Simulation summary

According to DFT (LDA), Al₃PAs₂ (Imm2, no. 44) has a frequency of the lowest Γ-point optical mode (negative values denote imaginary frequencies) of 93.76 cm⁻¹, a mean high-frequency relative permittivity of 9.096 and an orientationally averaged refractive index in the long-wavelength limit of 3.016.
At the PET-OMat-S (machine-learned potential) level, PbSiGe₂ (P3m1, no. 156) (constrained to the SnSiGe₂ lattice) shows a frequency of the lowest Γ-point optical mode (negative values denote imaginary frequencies) of 26.38 cm⁻¹.
At the EAM (force field) level, L10 PtPd (P4/mmm) (+0.75% biaxial strain in the (001) plane) shows a frequency of the lowest Γ-point optical mode (negative values denote imaginary frequencies) of 122.4 cm⁻¹.
At the DFT-PBE level, 6H-carborundum (P6₃mc, no. 186) ((0001)-plane biaxial strain: +1.5%, cell clamped out of plane) shows a frequency of the lowest Γ-point optical mode (negative values denote imaginary frequencies) of 140.7 cm⁻¹, a mean high-frequency relative permittivity of 7.197, an orientationally averaged refractive index in the long-wavelength limit of 2.683 and a Δn (ne − no) of 0.021. When unstrained SiC (6-layer polytype, P63mc) is measured, the size of the birefringence is 0.043 (at 589 nm, Thibault's sodium-light value). When unstrained SiC (6H, P63mc) is measured, the electronic permittivity is 6.7 (300 K). When unstrained SiC (α, 6H, P63mc) is measured, the refractive index is 2.67.
At the DFT (LDA) level, CuBiPCl (P3m1) shows a frequency of the lowest Γ-point optical mode (negative values denote imaginary frequencies) of 41.59 cm⁻¹.
According to DFT-PBEsol, LiCoOSe (R3m) has a frequency of the lowest Γ-point optical mode (negative values denote imaginary frequencies) of 180.8 cm⁻¹.
At the PET-OMAD-S (machine-learned potential) level, ordered CdTe₀.₇₅Se₀.₂₅ (P4̄3m, no. 215) ((111)-plane biaxial strain: +3%, cell clamped out of plane) shows a frequency of the lowest Γ-point optical mode (negative values denote imaginary frequencies) of 38.58 cm⁻¹.
At the DFT-PBEsol level, BaScO2I (Cmcm) shows a frequency of the lowest Γ-point optical mode (negative values denote imaginary frequencies) of 36.31 cm⁻¹.
At the SCAN level, cubic strontium tin oxide shows a frequency of the lowest Γ-point optical mode (negative values denote imaginary frequencies) of 77.49 cm⁻¹.
According to GFN1-xTB (tight binding), a 2D sheet of titanium(IV) selenide (both in-plane lattice constants changed by -1.5%) has a frequency of the lowest Γ-point optical mode (negative values denote imaginary frequencies) of 144.7 cm⁻¹.
At the PET-OMat-S (machine-learned potential) level, MnNiF₄ (Cmmm, no. 65) shows a frequency of the lowest Γ-point optical mode (negative values denote imaginary frequencies) of 60.23 cm⁻¹.
At the DFT-PBEsol level, wurtzite beryllium telluride (P6₃mc, no. 186) shows a frequency of the lowest Γ-point optical mode (negative values denote imaginary frequencies) of 65.58 cm⁻¹ and a mean high-frequency relative permittivity of 7.494. Experiment gives BeTe (zinc blende, F-43m) an electronic permittivity of 7 (298 K, infrared reflection).
At the AM05 level, ordered Nb₀.₅Ta₀.₅ (P4/mmm, no. 123) (constrained to the HfTa lattice) shows a frequency of the lowest Γ-point optical mode (negative values denote imaginary frequencies) of 107.5 cm⁻¹.
According to PET-MAD-S 1.6 (machine-learned potential), Au₄NF (P4̄3m, no. 215) (under an applied pressure of 5 GPa) has a frequency of the lowest Γ-point optical mode (negative values denote imaginary frequencies) of 15.88 cm⁻¹.
At the DFT-PBEsol level, CaCNAs (R3m, no. 160) shows a frequency of the lowest Γ-point optical mode (negative values denote imaginary frequencies) of 100.0 cm⁻¹.
According to PET-MAD-S 1.6 (machine-learned potential), Sc₂Al₃BN₆ (Cm, no. 8) has a frequency of the lowest Γ-point optical mode (negative values denote imaginary frequencies) of -382.2 cm⁻¹.